First-principles data

1. Hf₈Mo₄CN₃ in P-3m1, trigonal: PBEsol energy of formation -0.65 eV per atom
2. ordered WGe₀.₂₅Si₁.₇₅ in Pm, monoclinic: PET-OMat-S (machine-learned potential) energy of formation -0.27 eV per atom
3. RuIr2TaO8 in Cmm2: revPBE (remark: doubtful: it includes the strain energy of another functional's geometry) energy of formation -1.28 eV per atom
4. ReVS2Se2 in P3m1: LAK (remark: doubtful: it includes the strain energy of another functional's geometry) energy of formation -0.47 eV per atom
5. MgCdZnS3 in P3m1: PBE+D3 energy of formation -1.01 eV per atom
6. In2PAs in R3m: r2SCAN (remark: doubtful: it includes the strain energy of another functional's geometry) energy of formation -0.38 eV per atom
7. zinc metatitanate (ZnTiO₃) in C2/m, monoclinic: PBE (remark: doubtful: it includes the strain energy of another functional's geometry) energy of formation -2.28 eV per atom [experiment: ZnTiO3 (R-3): formation enthalpy -309.1 kcal/mol (298 K)]
8. lithium scandium oxide (LiScO₂) in P-6m2, hexagonal: LDA energy of formation -3.23 eV per atom
9. WReS3Se in P3m1: PBE+D3(BJ) energy of formation -0.59 eV per atom
10. TiSn₂Se₆ in P-3m1, trigonal: optB88-vdW energy of formation -0.56 eV per atom
11. Ba₈Sb₄OH₂ in I4/mmm, tetragonal: r2SCAN energy of formation -1.42 eV per atom
12. Ta2Nb3P5 in Amm2: PBE energy of formation -1.00 eV per atom
13. 1T-vanadium(IV) telluride: SevenNet-0 (machine-learned potential) (remark: doubtful: it includes the strain energy of another functional's geometry) energy of formation -0.31 eV per atom
14. TiCo₆Ge₃Si₃ in P3m1, trigonal: RPBE (remark: doubtful: it includes the strain energy of another functional's geometry) energy of formation -0.30 eV per atom
15. TaMo2CN2 in Cm: PBEsol energy of formation -0.70 eV per atom
16. Gd12Co6Pb in Im-3: PBE+U energy of formation -0.20 eV per atom
17. GaAl2N3 in P3m1: MACE-MPA-0 (machine-learned potential) energy of formation -1.15 eV per atom
18. InGaS₃ in R3c, rhombohedral: SCAN (remark: doubtful: it includes the strain energy of another functional's geometry) energy of formation -0.64 eV per atom
19. WTaSe₂Te₂ in P3m1, trigonal: MACE-MPA-0 (machine-learned potential) (remark: doubtful: it includes the strain energy of another functional's geometry) energy of formation -0.41 eV per atom
20. ordered Sn₀.₅Si₀.₅O₂ in P2₁, monoclinic: r2SCAN (remark: doubtful: it includes the strain energy of another functional's geometry) energy of formation -2.25 eV per atom
21. Pb₅GeSi₂ in Cm, monoclinic: PET-OMat-S (machine-learned potential) energy of formation 0.38 eV per atom
22. ordered Hg₀.₅Zn₀.₅Se in P6₃mc, hexagonal: PBEsol energy of formation -0.40 eV per atom
23. HfTaGe2Si2 in C2: PBE energy of formation -0.38 eV per atom
24. Hf2Ni in I4/mcm: SevenNet-l3i5 (machine-learned potential) energy of formation -0.36 eV per atom
25. Ir₂AlSi₂ in P-3m1, trigonal: PW91 energy of formation -0.60 eV per atom
26. Ga₃P₂Sb in P3m1, trigonal: PBE energy of formation -0.26 eV per atom
27. LiC in Immm: PET-OMat-S (machine-learned potential) energy of formation -0.06 eV per atom [experiment: formation enthalpy -59.4 kJ/mol for Li2C2, or -0.154 eV per atom (give or take 0.022, at 298 K, from the heat of hydrolysis)]
28. half-Heusler ZrCoAs: PET-OMat-S (machine-learned potential) energy of formation -0.88 eV per atom
29. VCuNi in Imm2, orthorhombic: PBE energy of formation -0.08 eV per atom
30. Zr3Mo2CrN6 in P3m1: r2SCAN (remark: not the ground state; doubtful: it includes the strain energy of another functional's geometry) energy of formation -0.96 eV per atom
31. ScAlO3 in P4/mbm: MACE-MPA-0 (machine-learned potential) energy of formation -3.20 eV per atom
32. Pb₃GeS₄ in P4/mmm, tetragonal: r2SCAN energy of formation -0.49 eV per atom